DFT results

- Sr₂Mn₂O₅ (space group Pbam, no. 55), under biaxial strain of +1.5% in the (010) plane: r²SCAN (remark: not the ground state) a 5.612 angstrom, cell parameter along the b axis 10.72 angstrom, c-axis lattice parameter 3.863 angstrom, ρ_calc 5.218 g cm⁻³, average nearest-neighbor distance ⟨dNN⟩ 2.066 angstrom, minimum distance from O to its nearest neighbors 1.890 angstrom; vs experiment: Sr2Mn2O5 (Pbam): a = 5.523, b = 10.761, c = 3.811 Å (diffraction, on the paper's own axes)
- half-Heusler HfNiSi, +2.25% [001] uniaxial strain: GW (G₀W₀@PBEsol) theoretical direct band gap 1.752 eV
- TaNb₂Ru₉ (space group Cmmm, no. 65), under biaxial strain of -0.8% in the (100) plane: r²SCAN first-shell Nb bond distance (max.) 2.756 angstrom, εzz (z normal to the (100) plane) 0.589 %
- zinc-blende aluminum nitride: PET-OMat-S+D3(BJ) (machine-learned potential) volume 10 A^3/atom; vs experiment: AlN (P63mc): volume = 10.43 Å³/atom (diffraction)
- KNO3 phase IV (space group Pnma), +3% biaxial strain in the (001) plane, other dimensions held: PET-OMAD-S (machine-learned potential) ΔE vs. the undeformed cell 3.036 meV/atom, mean biaxial stress (tension positive) 0.946 GPa
- ordered In₀.₅GaAl₀.₅O₃ (space group Cm, no. 8), under biaxial strain of -1.5% in the (010) plane: GGA-PBEsol first-shell O bond distance (max.) 2.143 angstrom, εzz (z normal to the (010) plane) 0.957 %
- ordered In₀.₅Ga₀.₅Se, two-dimensional crystal: HSE06@PBE theoretical direct band gap 2.324 eV
- ordered YSc₀.₅In₀.₅N₂ (space group R3m, no. 160), under biaxial strain of -4.5% in the (0001) plane: GGA-PBEsol volume 12 A^3/atom
- nickel(II) selenide (NiSe) (space group P4₂/mmc, no. 131): r²SCAN elastic constant C13 85.53 GPa, elastic constant C33 191.9 GPa, elastic constant C44 5.85 GPa, Poisson's ratio (Voigt–Reuss–Hill average) 0.416
- PdBr2 (space group R-3m): LDA (remark: doubtful: the cell is unstable against strain in DFT) elastic constant C44 10.53 GPa, Poisson's ratio (Voigt–Reuss–Hill average) 0.388
- YPb₃ (space group Pm3̄m, no. 221), using the CaPb₃ cell parameters: GGA-PBE theoretical band gap 0.0 eV; vs experiment: unstrained YPb3 (L1_2, Pm-3m): band gap = 0 eV (a metal, no gap)
- ScInN2 (space group P4/mmm), -1% uniaxial strain along [001]: GGA-PBEsol ΔE vs. the undeformed cell 0.921 meV/atom, uniaxial stress (+ tensile, − compressive) -2.454 GPa
- SnSi2O6 (space group C2/c): r²SCAN CBM effective mass 0.49 mₑ
- W₂MoS₆, two-dimensional crystal, uniaxially strained in-plane by +2.4%, normal to a shortest lattice vector: GGA-PBEsol ionization potential (IP) 5.8 eV
- Pt4SiGe3 (space group Pm), +3% biaxial strain in the (100) plane: GGA-PBEsol DOS within ~0.2 eV of EF 0.324 states/eV per atom, ΔE vs. the undeformed cell 17.76 meV/atom, mean biaxial stress (tension positive) 5.844 GPa
- ordered AlP₀.₅As₀.₅ (space group P3m1, no. 156), shear strain of +2.4% between the [11̄00] and [0001] directions: GW (G₀W₀@LDA) theoretical direct band gap 2.417 eV
- Pd₃IrPt₂Ge₃ (space group Pm, no. 6): r²SCAN DOS within ~0.2 eV of EF 0.288 states/eV per atom
- cubic perovskite potassium niobium oxide, using the RbNbO₃ cell parameters: GW (G₀W₀@PBE) theoretical direct band gap 2.866 eV
- MgHfHg₆ (space group P6̄m2, no. 187), -0.75% [0001] uniaxial strain: GGA-PBE volume 22 A^3/atom
- Cu6Hg3As4S12 (space group R3), -2% uniaxial strain along [0001]: HSEsol theoretical direct band gap 1.307 eV
- YSc₄GaN₆ (space group Cmmm, no. 65), +1.6% (010) biaxial strain, out-of-plane dimension fixed: r²SCAN average nearest-neighbor distance ⟨dNN⟩ 2.226 angstrom, minimum distance from Ga to its nearest neighbors 2.214 angstrom, first-shell Ga bond distance (max.) 2.318 angstrom
- ordered In₀.₅Ga₀.₅S, two-dimensional crystal, biaxial in-plane strain ε = -1%: HSE (remark: doubtful) electron affinity χ 3.9 eV
- ordered Hf₀.₅Zr₀.₅Se₂ (space group P4/nbm, no. 125): GGA-PBE volume 24 A^3/atom
- Ge₂VSbTe₅ (space group P3m1, no. 156): r²SCAN DOS within ~0.2 eV of EF 0.393 states/eV per atom, electron spin polarization in an energy window around EF 84.72 %, largest on-site spin moment 2.318 Bohr magnetons